First-principles data

Al$_7$CrRu$_8$O$_{32}$ [P$\bar{1}$, triclinic] | r2SCAN | cell volume per atom: 10 Å^3/atom
Sc$_3$Pd$_2$In$_3$ [P$\bar{6}$2m, hexagonal] | r2SCAN | K$_0$: 93 GPa
AgCuCdGeSe$_4$ [I$\bar{4}$, tetragonal] | HSE06+D3 | net magnetic moment μ: 0.0 μB/atom
MgHgZn$_2$S$_4$ [I$\bar{4}$2m, tetragonal] | r2SCAN | clamped-ion permittivity ε$_∞$ computed with the r2SCAN functional: 5.51
Cu$_2$InBS$_4$ [I$\bar{4}$, tetragonal] | HSE06 with spin-orbit coupling where it matters, at 300 K | density of states effective mass of holes calculated with the HSE06 hybrid functional: 3.41 m_0
MgZnSe2 [P-4m2] | G0W0@r²SCAN (with r²SCAN's spin-orbit coupling added) | minimum vertical band gap from one-shot GW with spin-orbit coupling: 3.46 eV | calculated energy difference between the lowest direct and fundamental quasiparticle gaps (G₀W₀ including spin–orbit coupling): 0.00 eV
Cd$_2$SnSiP$_4$ [I$\bar{4}$, tetragonal], aluminum incorporated on the tin sublattice | a hydrogen-like model (on r²SCAN's band mass) (remark: a hydrogen-like estimate) | acceptor ionization energy ΔE$_A$ from the valence band edge: 0.03 eV | deepest defect energy level (above the VBM or below the CBM, whichever is closer): 0.03 eV
LuBi2O4Cl [P4/mmm] | r2SCAN | modulus of elasticity in shear: 43 GPa | E: 110 GPa
AgZnInSe$_3$ [Cm, monoclinic] | r2SCAN | volumetric mass density: 5.55 g/cm^3 | decomposition energy (negative if stable): 19 meV per atom | E$_{coh}$ per atom: 3.01 eV per atom
MgHgO$_2$ [R$\bar{3}$m, rhombohedral], put: acceptor, on: anion, density: 19, kelvin: 700, level: hse06 | the equilibrium of acceptors and holes (r²SCAN, with HSE06's dopant levels and band edges) | log10 valence-band hole density (cm⁻³, T = 700 K): 8.2 | E$_F$ − E$_{VBM}$ (T = 700 K): 1.77 eV
Zr$_2$Zn$_2$In [P4/mbm, tetragonal] | r2SCAN | E$_f$: -0.4 eV per atom
Li5TaO5 [C2/m] | HSE06 | E$_f$: -2.4 eV per atom
LaNd$_2$Co [Pnma, orthorhombic] | r2SCAN | cell volume per atom: 29 Å^3/atom
Sc$_{36}$In$_{18}$BN$_{18}$ [P3m1, trigonal], spin-restricted | r2SCAN | cell volume per atom: 17 Å^3/atom
Ta$_6$Nb$_3$Mo [P2$_1$/m, monoclinic] | r2SCAN | K$_0$: 199 GPa
Sc$_{26}$HfN$_{27}$F [F$\bar{4}$3m, cubic], spin-restricted | r2SCAN | cell volume per atom: 11 Å^3/atom
Ba3In2O5Cl2 [I4/mmm] | the study of doping limits (r²SCAN, against HSE06's band edges) | n-type doping limit below the CBM: 0.07 eV | p-type dopability limit above the valence band edge: 0.54 eV
YHf2N3 [P-3m1] | r2SCAN | E$_f$: -2.0 eV per atom
Lu$_8$Y$_7$MnO$_{24}$(010) surface [C2/m, monoclinic] | r2SCAN | specific surface energy: 1.3 J/m²
HfZn$_8$Si$_7$Sb$_{16}$(101) surface [I$\bar{4}$, tetragonal] | r2SCAN (remark: may be polar) | specific surface energy: 0.6 J/m²
GaAl$_4$Sb$_5$ [R3m, rhombohedral] | r²SCAN+rVV10 | calculated band gap: 1.0 eV [expt.: Al0.8Ga0.2Sb (alloy, F-43m): band gap 1.49 eV (300 K, cast ingot, p-type 8.6e17 to 2.8e18 cm-3, optical)]
HfZr$_4$O(40$\bar{1}$) surface [C2/c, monoclinic] | r2SCAN | work function: 3.3 eV
orthorhombic perovskite gadolinium orthogallate | HSE06 | E$_f$: -2.8 eV per atom
Mg$_{17}$CdAl$_{11}$ [Cm, monoclinic] | r2SCAN | K$_0$: 54 GPa
Nd5Tl2Te2 [Cmce] | r²SCAN+rVV10 | crystal elongation from the Wulff construction: 1.01 | particle flatness (Wulff model): 1.47 | Wulff area fraction of the main facet family: 35 % | surface energy weighted by Wulff facet area fractions: 0.88 J/m² | E$_{form}$ (5 nm NP): -0.819 eV per atom | equilibrium morphology sphericity: 0.91
Y$_3$GaS$_6$ [Cmc2$_1$, orthorhombic] | HSE06 | calculated smallest direct band-gap energy E$_g$,dir: 3.11 eV | calculated fundamental gap including spin–orbit effects: 3.09 eV [expt.: band gap 2.88 eV (powder, optical absorption edge)]
ZnBeGe$_2$N$_4$ [Pc, monoclinic], neutral missing nitrogen atom, N-rich | r2SCAN | E$_{form}$: 3.1 eV
Cd$_4$TeS$_3$ [Pmn2$_1$, orthorhombic] | r²SCAN+rVV10 | K$_0$: 57 GPa
B2CS [R3m] | r²SCAN+rVV10 | cell volume per atom: 11 Å^3/atom
Mn$_3$Pd$_5$ [Cmmm, orthorhombic], double counting: fixed, kelvin: 600 | r²SCAN+DMFT at 600 K with a fixed double counting, paramagnetic | gap in the paramagnetic DMFT spectral function: 0.0 eV | maximum persistent local moment μ$_{loc}$ (one Cartesian component, paramagnetic DMFT): 4.07 Bohr magnetons | largest unscreened (instantaneous) local moment along one axis within DMFT: 4.16 Bohr magnetons
ScHf2N3 [P-3m1] | PBEsol | modulus of elasticity in shear: 182 GPa | E: 441 GPa
calcium zirconium borate (CaZr(BO$_3$)$_2$) [R$\bar{3}$, rhombohedral] | HSE06 | calculated smallest direct band-gap energy E$_g$,dir: 6.34 eV | volumetric mass density: 3.63 g/cm^3 | decomposition energy (negative if stable): 8 meV per atom